Calculated properties

[derived from a Pourbaix diagram (r2SCAN+U, with tabulated energies of ions and oxides)] lithium manganese oxide (LiMn2O4) [#74]: maximum Pourbaix decomposition energy per Mn atom at pH 14 from 0.6 to 1.5 V = 0.86 eV